With hybrid DFT (HSE06), we obtain for a substitutional vanadium impurity at the Si site in Cu2SiS3 (space group Cmc21) (1 in 6) (remark: doubtful) a calculated largest eigenvalue gap in the neighborhood of the Fermi level of 0.795 eV. Experimentally, undoped Cu2SiS3 (Cc) has a band gap of 2.56 eV (powder).